Computed values

[MACE-MPA-0 (machine-learned potential)] MoWN [I4₁md]: volume = 12 Å^3/atom
[PBE] NbTiSi₄ [Amm2], (010) surface, film thickness 5.3 Å: DOS within ~0.2 eV of EF = 0.658 states/eV per atom
[r2SCAN+rVV10] orthorhombic cupric telluride: DOS within ~0.4 eV of EF = 0.347 states/eV per atom
[PBEsol] L10 NiFe [P4/mmm], (110) surface, film thickness 7.0 Å: E_vac − EF = 4.7 eV
[rev-vdW-DF2] molybdenum dioxydibromide (MoO₂Br₂) [Cc], nanosheet, 1-layer: ΔEf = -1.5 eV/atom
[PET-OMAD-S (machine-learned potential)] Si₃P₄ [P6₃/m]: ΔEf = 0.1 eV/atom
[PBE] MoWSe₃Te [P3m1], neutral W vacancy defect (VW) (next to 6 Se), supercell size: 36 atoms, reference: pure elements (remark: doubtful: it includes the strain energy of another functional's geometry): energy of formation = 4.5 eV
[HSE06] Zr₃HfSi₄Se₂S₂ [I4mm] (remark: doubtful: the step to a band edge, which was taken from another method's bands, may not hold here): theoretical Eg = 0.0 eV
[PET-OMat-S (machine-learned potential)] AuCuSn2 [P-3m1], (11-20) surface, 6.3 Å film: γ_surf = 0.7 J m-2
[r2SCAN] LaRbO₂ [R-3m], (11-20) surface, film thickness 7.5 Å (remark: doubtful: it includes the strain energy of another functional's geometry): γ_surf = 0.8 J m-2
[PBE] ZnPd [R-3m]: volume = 15 Å^3/atom; vs lab value: ZnPd (P4/mmm): volume 14.06 Å³/atom (diffraction)
[PBEsol] rock-salt zirconium(III) nitride [Fm-3m]: a-axis length = 4.552 angstrom; vs lab value: a = 4.567 Å (NaCl type)